wurtzite MgTe (space group P63mc), +0.5% biaxial strain in the (0001) plane
functional: PBE
static permittivity: 8.1
experiment: unstrained MgTe (β, wurtzite, P63mc): static permittivity = 6.1

CaHfSb2S2 (space group P4mm), using the SrHfSb2S2 cell parameters
functional: r2SCAN
mean distance to the nearest neighbour: 2.713 Å
mean distance from the Ca site to its 5 nearest neighbours: 2.904 Å

ScAu2FeO4 (space group C2/m)
functional: r2SCAN
shortest distance from Fe to its first shell of neighbours: 2.060 Å
longest distance from Fe to its first shell of neighbours: 2.062 Å

ZrSiO4 (zirconium orthosilicate) (space group Cmmm)
functional: MACE-MPA-0 (machine-learned potential)
shear modulus (Hill average): 116.7 GPa
Young's modulus (Hill average): 298.8 GPa
Poisson's ratio (Hill average): 0.280
longitudinal speed of sound in a polycrystal: 8.917 km/s
transverse speed of sound in a polycrystal: 4.926 km/s
elastic Debye temperature: 745.0 K
experiment: ZrSiO4 (phase not stated): shear modulus = 109 GPa (isotropic average); ZrSiO4 (zircon (metamict)): transverse speed of sound = 4.086 km/s (298 K, metamict, radiation-damaged; Hill average, ultrasonic pulse); ZrSiO4 (zircon, I41/amd): Young's modulus = 165 GPa (ceramic, 298 K), Poisson's ratio = 0.25 (298 K), Debye temperature = 725 K (from elastic constants set iii); ZrSiO4 (zircon, metamict): longitudinal speed of sound = 8.308 km/s (single crystal, 298 K, metamict (radiation-damaged), Hill average from single-crystal elastic constants, ultrasonic pulse)

GaAl2N3 (space group Cmc21), strained +1.5% in shear between [010] and [100]
functional: PBEsol
calculated smallest direct gap: 3.365 eV
experiment: GaAl2N3 (alloy, P63mc): band gap = 4.87 eV (film, optical transmittance and reflectance)

ordered Hg0.5Mg0.5Se0.5Te0.5 (space group R3m)
functional: PBEsol
remark: without LO-TO splitting
top optical phonon: 248 cm⁻¹

AlRhCo2 (space group R-3m)
functional: MACE-MPA-0 (machine-learned potential)
volume: 12.5 Å³ per atom

ordered Ge0.625Si0.375 (space group Pmm2), uniaxial strain ε = -0.75% along [100]
functional: Tersoff (force field)
energy relative to the unstrained cell: 0.546 meV/atom
uniaxial stress, positive in tension: -1.080 GPa

NaSnP (space group P63mc), ε_biax = +1% in the (10-10) plane
functional: RPBE
volume: 28.0 Å³ per atom

rock-salt ZrN (space group Fm-3m), -1.2% biaxial strain in the (001) plane
functional: r2SCAN
remark: without LO-TO splitting
top optical phonon: 522 cm⁻¹

Mn2CoPd (space group P4/mmm)
functional: r2SCAN
energy of formation: -0.34 eV per atom

LaAs (space group F-43m)
functional: RPBE
energy of formation: -1.14 eV per atom
experiment: LaAs (NaCl structure, Fm-3m): formation enthalpy = -73 kcal/mol

Na2Nb2O3Te3 (space group R3m)
functional: r2SCAN+D3(BJ)
remark: doubtful: it includes the strain energy of another functional's geometry
energy of formation: -1.30 eV per atom

Tl2O, sheet, -3% biaxial strain in its plane
functional: PBEsol
electron affinity: 4.37 eV

ordered Mg0.75Hg0.25S0.25Te0.75 (space group P3m1)
functional: PET-OMat-S (machine-learned potential)
elastic constant C44: 11.98 GPa

ordered AlAs0.875Sb0.125 (space group Pm), uniaxial strain ε = +1.2% along [010]
functional: MACE-MPA-0 (machine-learned potential)
volume: 24.2 Å³ per atom

TaMoS2Se2 (space group P3m1), ε_biax = -1.5% in the (0001) plane
functional: rev-vdW-DF2
volume: 19.6 Å³ per atom

Pb2SnTiO6 (space group Pmm2), +1.6% biaxial strain in the (001) plane
functional: PBE
volume: 14.7 Å³ per atom

KRe2S6 (space group Fd-3m), at 8 GPa
functional: PBEsol
density of states within about 0.4 eV of the Fermi level: 0.787 states/eV per atom

TlMnF3 (space group Pm-3m), +0.75% uniaxial strain along [001]
functional: LDA
net moment: 0.00 μB per atom

InB7N8 (space group Cmm2), at p = 4 GPa
functional: r2SCAN+rVV10
calculated band gap: 2.77 eV

BN (boron nitride) (space group Fmm2), ε_biax = -1.2% in the (010) plane
functional: LDA
volume: 8.6 Å³ per atom
experiment: unstrained BN (F-43m): volume = 5.91 Å³/atom (diffraction)

PtPdSi (space group F-43m)
functional: PBEsol
energy of formation: -0.72 eV per atom

Sn5Si7 (space group P3m1), ε_biax = -1.6% in the (10-10) plane
functional: PET-OMAD-S (machine-learned potential)
volume: 25.1 Å³ per atom

Co7Zn3Ga4 (space group R3)
functional: PBE
lattice constant a: 10.94 Å
lattice constant c: 5.023 Å

In3P2As (space group P3m1), ε_biax = -1.5% in the (0001) plane
functional: SCAN
volume: 25.8 Å³ per atom

Sr3NbTi2O9 (space group P4/mmm), biaxially strained by -4.5% in the (001) plane, cell otherwise fixed
functional: PBE
remark: doubtful
density of states within about 0.4 eV of the Fermi level: 0.164 states/eV per atom

Pb2CrSe2Te (space group P3m1)
functional: MACE-MPA-0 (machine-learned potential)
remark: doubtful: it relaxed to a cell whose proportions differ from the given one's by over 8%
elastic constant C44: 32.14 GPa

Al4Sb3P (space group P-43m), -3% biaxial strain in the (001) plane, other dimensions held
functional: PBEsol
remark: without LO-TO splitting
top optical phonon: 401 cm⁻¹

3R-MoS2 (space group R3m), at 2 GPa
functional: GW (G₀W₀@PBEsol)
calculated band gap: 0.97 eV

ordered Hf0.75Zr0.25N (space group C2/m), ordered, space group C2/m, 46% unlike pairs
functional: LDA
remark: doubtful: it includes the strain energy of another functional's geometry
energy relative to the C2/m order with 42% unlike pairs: 2.365 meV/atom

beta-MoGe2 (space group I4/mmm), +0.5% biaxial strain in the (001) plane
functional: PBE
remark: without LO-TO splitting
top optical phonon: 257 cm⁻¹